Simulation summary

crystal, symmetry, system, measured, functional, remark, result
orthorhombic K2C2, Pnma, -, K2C2 (C2/m): volume = 32.07 Å³/atom (diffraction), DFT-r2SCAN, -, average volume per atom 23.8 Å³ per atom
cubic V2SiO4, Fd-3m, transition: Néel, -, r²SCAN+U fit to orders, -, Weiss constant from a fit to ordered spin states -2054 K
MoBr3, P63/mcm, -, -, r²SCAN+U+rVV10, -, theoretical minimum direct band gap 3.32 eV
CoBe, Pm-3m, no spin, -, DFT-PBE, -, rigidity modulus 121 GPa; Young modulus 302 GPa
hexagonal TiCrSi, P-62m, -, -, DFT-r2SCAN, -, rigidity modulus 102 GPa; Young modulus 247 GPa
orthorhombic EuHgSnS4, Ama2, -, band gap = 2.14 eV (UV-vis-NIR diffuse reflectance), r²SCAN+rVV10, -, theoretical minimum direct band gap 0.19 eV
monoclinic Li2CdAl2Te5, C2, -, -, DFT-r2SCAN, -, ion-clamped dielectric constant (r²SCAN) 6.05
Nb3Fe3Be2B, P-62m, -, -, DFT-r2SCAN, -, total magnetic moment per atom 0.00 Bohr magnetons per atom
tetragonal Na3NiH5, P4/nmm, -, -, DFT-r2SCAN, -, average volume per atom 10.9 Å³ per atom
monoclinic Er3Mo2B10, P2/m, -, -, DFT-PBE, 4f levels left out, theoretical band gap Eg 0.00 eV
tetragonal LiBiF4, P4/nbm, -, LiBiF4 (I41/a): volume = 13.25 Å³/atom (diffraction), r²SCAN+U, -, average volume per atom 12.8 Å³ per atom
tetragonal KPtSi3, I4mm, -, -, DFT-r2SCAN, -, formation enthalpy -0.27 eV per atom
triclinic CdS2O7, P1, -, -, DFT-r2SCAN, -, formation enthalpy -1.40 eV per atom
tetragonal KYF4, I41/amd, -, -, r²SCAN+rVV10, -, formation enthalpy -4.02 eV per atom
hexagonal Ru3B2, P63/mmc, -, -, DFT-r2SCAN, -, largest site-resolved magnetic moment 0.10 Bohr magnetons; magnetic polarization J 0.05 T; absolute spin polarisation at the Fermi level 9 %; ferromagnetic stabilization energy relative to the lowest competing magnetic order 0.6 meV per magnetic atom
tetragonal BeCoSiO4, I-4, -, -, r²SCAN+U, -, largest site-resolved magnetic moment 2.56 Bohr magnetons; magnetic polarization J 0.00 T; ferromagnetic stabilization energy relative to the lowest competing magnetic order -3 meV per magnetic atom
cubic NaCu3HfSe4, P-43m, -, -, DFT-HSE06, -, theoretical minimum direct band gap 2.83 eV
orthorhombic SrPdO3, Pnma, -, -, DFT-r2SCAN, -, formation enthalpy -1.58 eV per atom
DyLuS3, R32, -, -, DFT-r2SCAN, 4f moments left out, total magnetic moment per atom 0.00 Bohr magnetons per atom
CaUF6, P42/m, -, -, r²SCAN+U, -, average volume per atom 14.4 Å³ per atom
monoclinic LiCuB2Se4, Pc, -, -, DFT-HSE06, -, average volume per atom 17.3 Å³ per atom
orthorhombic CsCuAu2S2, Cmcm, -, -, DD-r²SCANH with spin-orbit coupling, -, DD-r2SCANH minimum direct gap minus fundamental gap 0.08 eV
monoclinic Rb2HfO3, C2/m, -, -, r²SCAN+rVV10, -, total magnetic moment per atom 0.00 Bohr magnetons per atom
Mn2F5, P21, -, -, r²SCAN+U+rVV10, -, ferromagnetic stabilization energy relative to the lowest competing magnetic order 1.7 meV per magnetic atom
orthorhombic LiNiWCl6, P2221, -, -, r²SCAN+U+rVV10, -, formation enthalpy -1.21 eV per atom
tetragonal Sr2CoO3Cl, I4mm, -, "Sr2CoO3Cl (P4/nmm): ordered moment = 2.82 μB (for Co, 3 K, neutron powder diffraction)", r²SCAN+U, -, largest site-resolved magnetic moment 2.71 Bohr magnetons; magnetic polarization J 0.00 T; ferromagnetic stabilization energy relative to the lowest competing magnetic order -222 meV per magnetic atom
FeV2O6, Pnnm, -, -, DFT-r2SCAN, -, ρ 4.69 g/cm3; energy relative to the most stable decomposition products 49 meV per atom; crystal binding energy relative to isolated atoms 5.72 eV per atom; electronic DOS g(EF) 0.38 per eV per atom
ZrCuSiAs-type LaZnAsO, P4/nmm, "gap: G0W0, wavelength: 808, thickness: 500", -, DFT-r2SCAN, -, theoretical EP at the smallest direct gap 0.00 eV
trigonal MnSb2Se4, P-3m1, -, "MnSb2Se4 (C2/m): band gap = 0.31 eV (powder, infrared diffuse reflectance)", r²SCAN+rVV10, -, theoretical band gap Eg 0.11 eV
CsTl2MnS4, Amm2, -, -, DFT-PBE, -, average volume per atom 31.3 Å³ per atom
rhombohedral Ca2Co11Ni6, R-3m, -, -, DFT-r2SCAN, -, largest site-resolved magnetic moment 2.00 Bohr magnetons; magnetic polarization J 1.12 T; absolute spin polarisation at the Fermi level 68 %; ferromagnetic stabilization energy relative to the lowest competing magnetic order 79 meV per magnetic atom
trigonal RbAlW2O8, P-3m1, -, -, DFT-r2SCAN, -, formation enthalpy -2.56 eV per atom